{"compound": "LiSbVO4", "space_group": "P4322", "method": "PBE+U", "maximum spin magnetic moment on a single atom [μB]": 1.020}
{"compound": "InGa3N4", "space_group": "Amm2", "system": "-1.5% biaxial strain in the (010) plane, other dimensions held", "method": "GFN1-xTB (tight binding)", "E(ε) − E(0) [meV atom⁻¹]": 4.284, "mean in-plane stress σ∥ (positive = tensile) [GPa]": -3.459}
{"compound": "Au₂O₃I", "space_group": "R-3m, No. 166", "method": "DFT-PBEsol", "atomic volume [Å^3/atom]": 16.9}
{"compound": "gold indium telluride (AuInTe₂)", "space_group": "P3m1, No. 156", "method": "DFT-PBEsol", "ΔEf [eV/atom]": -0.13}
{"compound": "Cd2SeTe", "space_group": "P-4m2", "system": "-0.8% biaxial strain in the (001) plane", "method": "DFT-PBEsol", "E(ε) − E(0) [meV atom⁻¹]": 0.640, "mean in-plane stress σ∥ (positive = tensile) [GPa]": -0.344}
{"compound": "GaIn₂NAs₂", "space_group": "Imm2, No. 44", "method": "PET-MAD-S 1.6 (machine-learned potential)", "ΔEf [eV/atom]": -0.13}
{"compound": "Ag₂CoSn intermetallic", "space_group": "Fm-3m, No. 225", "method": "DFT (LDA)", "remark": "doubtful: it includes the strain energy of another functional's geometry", "ΔEf [eV/atom]": 0.47}
{"compound": "ordered Ge₀.₅Sn₀.₅S₀.₅Se₀.₅", "space_group": "R3m, No. 160", "system": "at 8 GPa", "method": "DFT-PBEsol", "change in cell volume [%]": -10.88}
{"compound": "sodium chromium fluoride (NaCrF₃)", "space_group": "Cmcm, No. 63", "method": "PET-OMat-S (machine-learned potential)", "remark": "without LO-TO splitting", "ω_max(Γ) [cm⁻¹]": 491}
{"compound": "rubidium tungsten chloride (Rb₂WCl₆)", "space_group": "Fm-3m, No. 225", "system": "at 1 GPa", "lab value": "Rb2WCl6 (Fm-3m) at ambient pressure: volume 27.42 Å³/atom (293 K, diffraction)", "method": "DFT-PBE", "atomic volume [Å^3/atom]": 27.4}
{"compound": "manganese iodide", "space_group": "C2/m, No. 12", "system": "uniaxial strain ∥ [010]: +1.6%", "lab value": "unstrained MnI2 (trigonal, P-3m1): ordered moment 4.6 μB (for Mn, 1.3 K)", "method": "rev-vdW-DF2", "hole effective mass mh* harmonically averaged over directions [m0]": 0.679, "maximum spin magnetic moment on a single atom [μB]": 4.301, "E(ε) − E(0) [meV atom⁻¹]": 1.073, "uniaxial normal stress (compression negative) [GPa]": 0.661}
{"compound": "HfSiS", "space_group": "P4/nmm, No. 129", "system": "(001) plane strained biaxially by +1%", "method": "DFT-PBEsol", "remark": "without LO-TO splitting", "ω_max(Γ) [cm⁻¹]": 354}
{"compound": "cobalt zirconium silicide (Co₄Zr₂Si₅)", "space_group": "Ibam, No. 72", "method": "DFT-PBE", "atomic volume [Å^3/atom]": 13.4}
{"compound": "L10 GaMn", "system": "(001) plane strained biaxially by +0.5%", "method": "DFT-PBE", "D(E) averaged from about 0.2 eV below to about 0.2 eV above EF [states/eV per atom]": 0.479, "mean magnitude of the group velocity on the Fermi surface [10⁵ m/s]": 5.114, "spin polarization around the Fermi energy [%]": -28.42, "maximum spin magnetic moment on a single atom [μB]": 2.530, "E(ε) − E(0) [meV atom⁻¹]": 0.400, "mean in-plane stress σ∥ (positive = tensile) [GPa]": 1.134}
{"compound": "BiTe", "space_group": "F-43m", "lab value": "BiTe (P-3m1): formation enthalpy -34 kJ/mol, or -0.1762 eV/atom (298 K, EMF of concentration cells)", "method": "PET-MAD-S 1.6 (machine-learned potential)", "remark": "doubtful: it includes the strain energy of another functional's geometry", "ΔEf [eV/atom]": 0.32}
{"compound": "ZrHf3O8", "space_group": "Cmmm", "method": "DFT-PBEsol", "computed band gap [eV]": 3.63}